Formula  Symmetry  experiment  Theory  Computed energy gap [eV]
nordenskiöldine (B2CaO6Sn)  -  -  r2SCAN+rVV10  4.76
Ag16Al8B7GaS32  No. 82  -  B3LYP  3.30
Ca2GaGeN  P21/m  -  HSE06  0.00
CaMnSiO4  Pnma  -  HSE06  4.20
Bi2Se3  No. 166  band gap 0.3 eV (quintuple-layer structure, ARPES)  HSE06+D3  0.58
Bi3O6Sc  No. 148  -  HSE06  2.99
BiGaO3  No. 54  -  DD-r2SCANH with spin-orbit coupling  3.58
ordered Zr0.2Ti0.8Be  No. 123  -  r²SCAN  0.00
alpha-NbO2  I41/a  band gap 0.88 eV  HSE06  1.50
AgBiGeTe3  No. 44  -  HSE06  0.00
ordered HgSe0.8S0.2  No. 160  -  HSE06  0.00
Al3CaCu2  No. 191  -  r²SCAN  0.00
ε-Ag2O11V4  No. 12  Ag2O11V4 (C2/m): band gap 2.0 eV (nanostructure, diffuse reflectance)  HSE06  1.89
SbZr2  No. 139  -  r²SCAN  0.00
Au2Se4SiSr  No. 20  -  HSE06  1.34
Ge2O48Si21Tc  No. 1  -  HSE06  2.55